First-principles data

We ran PET-OMat-S+D3(BJ) (machine-learned potential) on KAg$_2$PSe$_4$ (I$\bar{4}$2m) (on the lattice of KAg2PS4) (remark: without LO-TO splitting) and found that its top optical phonon is 452 cm⁻¹.
When Rb3AuI2 (I4/mmm) is calculated with DFT (PBEsol) (remark: without LO-TO splitting), the top optical phonon is 84 cm⁻¹.
When Sr$_2$FeCuO$_6$ (R$\bar{3}$) (on the lattice of Sr2FeAuO6) is calculated with DFT (PBEsol) (remark: without LO-TO splitting), the top optical phonon is 543 cm⁻¹.
We ran B3LYP on CuMn$_2$InTe$_4$ (I$\bar{4}$2m) (remark: without LO-TO splitting) and found that its top optical phonon is 180 cm⁻¹.
When PF$_5$ (P6$_3$/mmc) (at 1.5 GPa) is calculated with PET-MAD-S 1.6+D3(BJ) (machine-learned potential) (remark: without LO-TO splitting), the top optical phonon is 1002 cm⁻¹.
When MnZrO$_3$ (R$\bar{3}$) is calculated with PET-OMat-S (machine-learned potential) (remark: without LO-TO splitting), the top optical phonon is 616 cm⁻¹.
When Li$_2$SrTiO$_4$ (I$\bar{4}$2m) is calculated with r2SCAN meta-GGA (remark: without LO-TO splitting), the top optical phonon is 726 cm⁻¹.
Measurements on Si0.5Ge0.5 (diamond-type random alloy, Fd-3m) find a highest zone-centre phonon of 490 cm⁻¹ (film, 300 K, Raman scattering). When ordered Si$_{0.5}$Ge$_{0.5}$ (P3m1) is calculated with rVV10+SOC (remark: without LO-TO splitting), the top optical phonon is 393 cm⁻¹.
Experimentally, HgTe (zinc blende, F-43m) has a highest zone-centre phonon of 116 cm⁻¹ (film, 1.5 K, resonant Raman scattering). When HgTe (F-43m) is calculated with PBEsol+D3 (remark: without LO-TO splitting), the top optical phonon is 118 cm⁻¹.
We ran r2SCAN meta-GGA on AlGa$_3$NAs$_3$ (Pm) (remark: without LO-TO splitting) and found that its top optical phonon is 635 cm⁻¹.
We ran r2SCAN meta-GGA on Sr2PtAl (R3m) (remark: without LO-TO splitting) and found that its top optical phonon is 300 cm⁻¹.
We ran r2SCAN meta-GGA on ordered ZnS$_{0.25}$Se$_{0.75}$ (I$\bar{4}$2m) (remark: without LO-TO splitting) and found that its top optical phonon is 295 cm⁻¹.